NbC (I4/mmm), sulfur substituting for carbon, biaxial ε∥ = +1.6% on (001), 25% S / DFT-PBE / electronic density of states near the Fermi level (within about 0.4 eV): 0.450 states/eV per atom
Zr2N (P42/mnm) / DFT (r2SCAN) / electronic density of states near the Fermi level (within about 0.4 eV): 0.464 states/eV per atom
AlV4C3 MAX phase, boron substituting for carbon (site 2 of 2), 16.7% B doping / DFT (r2SCAN) / electronic density of states near the Fermi level (within about 0.4 eV): 0.389 states/eV per atom
Al2CoRu (P4/mmm) / RPBE (remark: doubtful) / electronic density of states near the Fermi level (within about 0.4 eV): 0.591 states/eV per atom
HfNbSnS6 (P3m1), P substituting for S (site 5 of 6), 1 in 24 / DFT (r2SCAN) / electronic density of states near the Fermi level (within about 0.4 eV): 0.212 states/eV per atom
SnNi2LaSi (I4mm), arsenic substituting for silicon, substitution level 1/5 / DFT-PBEsol / electronic density of states near the Fermi level (within about 0.4 eV): 0.714 states/eV per atom
NbCo2Ni (P4/mmm) / DFT (r2SCAN) / electronic density of states near the Fermi level (within about 0.4 eV): 0.410 states/eV per atom / largest local magnetic moment (spin contribution): 0.621 μ_B
NbTaVC3 (P3m1), neutral vanadium monovacancy, 24-site supercell / DFT-PBEsol / electronic density of states near the Fermi level (within about 0.4 eV): 0.332 states/eV per atom
In4Li5 (P-3m1), lead substituting for indium (next to 3 In and 11 Li), substitution level 1/16 / vdW-DF / electronic density of states near the Fermi level (within about 0.4 eV): 0.170 states/eV per atom
MoNb (Cmm2), tungsten substituting for niobium (site 3 of 3), 8.33% W doping / DFT (r2SCAN) / electronic density of states near the Fermi level (within about 0.4 eV): 0.662 states/eV per atom
Ge2InSbTe5 (P3m1) / optB88-vdW / electronic density of states near the Fermi level (within about 0.4 eV): 0.312 states/eV per atom
A15 Nb3Ge (Pm-3n), neutral niobium monovacancy, 32-site supercell / SCAN / electronic density of states near the Fermi level (within about 0.4 eV): 0.895 states/eV per atom
Zr2SiGe (P21/m), niobium substituting for zirconium (next to 3 Ge and 4 Si), 6.25% Nb doping / BLYP / electronic density of states near the Fermi level (within about 0.4 eV): 0.341 states/eV per atom
ZrHfN2 (P4/mmm) / TPSS / electronic density of states near the Fermi level (within about 0.4 eV): 0.306 states/eV per atom
K2WBr3Cl3 (Fmm2) / DFT-PBE (remark: doubtful) / electronic density of states near the Fermi level (within about 0.4 eV): 0.771 states/eV per atom
ZrP2 (Pnma) / DFT-PBEsol / electronic density of states near the Fermi level (within about 0.4 eV): 0.185 states/eV per atom
TaP (Fm-3m) / DFT (r2SCAN) / electronic density of states near the Fermi level (within about 0.4 eV): 0.601 states/eV per atom
NiSi (Pmmn), neutral interstitial oxygen, 32-site supercell / DFT (r2SCAN) / electronic density of states near the Fermi level (within about 0.4 eV): 0.271 states/eV per atom
TiSe2, sheet / DFT (LDA) / electronic density of states near the Fermi level (within about 0.4 eV): 0.382 states/eV per atom
Sn3Si5 (P1), neutral Si vacancy (site 1 of 5), 32-atom cell / DFT-PBEsol / electronic density of states near the Fermi level (within about 0.4 eV): 0.195 states/eV per atom
Sn2Si3Ge5 (Cm) / DFT-PBE / electronic density of states near the Fermi level (within about 0.4 eV): 0.085 states/eV per atom
MoRe3S3Se2Te3 (Cm) / PBE+D3(BJ) / electronic density of states near the Fermi level (within about 0.4 eV): 0.385 states/eV per atom / ΔH_mix relative to Mo4S3Se2Te3 (Cm) and Re4S3Se2Te3 (Cm): 10.35 meV per atom
Pd2Si (P-62m), Al substituting for Si (site 2 of 2), 16.7% Al / DFT (LDA) / electronic density of states near the Fermi level (within about 0.4 eV): 0.296 states/eV per atom
LaYTe6, neutral Te vacancy (next to 4 Te and 2 Y) in a sheet, 32-atom cell / DFT-PBEsol / electronic density of states near the Fermi level (within about 0.4 eV): 0.249 states/eV per atom
NbTiSi4 (C2), tantalum substituting for titanium, substitution level 1/5 / DFT-PBEsol / electronic density of states near the Fermi level (within about 0.4 eV): 0.417 states/eV per atom
FeCo3 (Pm-3m) / DFT (r2SCAN) / electronic density of states near the Fermi level (within about 0.4 eV): 0.705 states/eV per atom / spin polarization near the Fermi level: -65.75 % / largest local magnetic moment (spin contribution): 2.880 μ_B
Ti4TaHf3Si8 (Pm), neutral interstitial tantalum, 32-site supercell / DFT-PBEsol / electronic density of states near the Fermi level (within about 0.4 eV): 0.422 states/eV per atom
CuCo3 (P-6m2) / DFT (r2SCAN) / electronic density of states near the Fermi level (within about 0.4 eV): 0.815 states/eV per atom / spin polarization near the Fermi level: -66.82 % / largest local magnetic moment (spin contribution): 1.918 μ_B
FeCrB4 (P-6m2) / DFT-PBE / electronic density of states near the Fermi level (within about 0.4 eV): 0.472 states/eV per atom
stannite-type FeCu2GeS4 / DFT (LDA) (remark: not the ground state) / electronic density of states near the Fermi level (within about 0.4 eV): 0.395 states/eV per atom / spin polarization near the Fermi level: -54.43 % / largest local magnetic moment (spin contribution): 2.982 μ_B; vs measured: ordered moment 3.5 μB (for Fe, give or take 0.3, at 4.2 K, by neutron diffraction, on a powder)
TaZr2Si9C12 (P31m) / GFN1-xTB (tight binding) / electronic density of states near the Fermi level (within about 0.4 eV): 0.257 states/eV per atom / ΔH_mix relative to TaSi3C4 (P3m1) and ZrSi3C4 (P3m1): -132.9 meV per atom
Nb2WMo2 (Fmm2) / DFT (r2SCAN) / electronic density of states near the Fermi level (within about 0.4 eV): 0.599 states/eV per atom